Calculated properties

Ba2AgAuPb12 (I4/mmm) / DFT-LDA / electronic DOS in a window of about ±0.4 eV centered on the Fermi energy 0.403 states/eV per atom
ScNiC₂(100) (#129), 5.0 Å thick film / MACE-MPA-0 (machine-learned potential) / surface energy per unit area 1.81 J/m^2
KInTe2 (I4/mcm) / B3PW91 / cell volume per atom 36.0 Å³ per atom [experimental value: volume 33.78 Å³/atom (296 K, diffraction)]
FeNiAs (#157), neutral Fe vacancy, 27 atoms/cell / DFT (r2SCAN) (remark: not the ground state) / electronic DOS in a window of about ±0.4 eV centered on the Fermi energy 0.564 states/eV per atom / spin polarisation of the electronic states near the Fermi level -17.04 % / total magnetic moment per cell 21.7 μB / max. atomic spin moment m_s 2.962 μB
V₂Mn₃Ru₃ (#160), neutral Mn vacancy (next to 1 Mn, 7 Ru and 6 V), 32 atoms/cell / DFT (r2SCAN) (remark: doubtful) / mean outward NN displacement Δr around the defect -0.062 angstrom / largest displacement magnitude among host-lattice atoms 0.195 angstrom
Ta₄ReMo₂Ir (#47) / hybrid DFT (HSE06) (remark: doubtful: the cell and its end members may not have kept one structure) / Ta₄Mo₃Ir–Ta₄Re₃Ir mixing energy (Pmmm endmembers as reference) -55.68 meV/atom
NiSeO₃(100) (#62), 5.8 Å thick film / DFT (r2SCAN) (remark: not the ground state) / CBM depth below vacuum 5.31 eV
Mg₃RhPt₂In₃ (#157), neutral Pt on the Rh site, 54 atoms/cell / hybrid DFT (HSE06) / electronic DOS in a window of about ±0.4 eV centered on the Fermi energy 0.359 states/eV per atom
ScZr8 (P6/mmm) / PET-MAD-S 1.6 (machine-learned potential) (remark: without LO-TO splitting) / maximum zone-center phonon frequency (no LO-TO splitting) 184 cm^-1
Li2TlCl3, (010) film, about 8 Å thick (on the ordered crystal's own axes), with Rb for the outermost Tl / DFT (PBEsol) / ionization potential (IP) 5.90 eV
Pd₂PtGe₂(010) (#36), 20.4 Å thick film / DFT (PBEsol) / workfunction 4.64 eV
MgZr₂(10-11) (#12), 10.9 Å thick film / MGGAC / electronic DOS in a window of about ±0.2 eV centered on the Fermi energy 0.885 states/eV per atom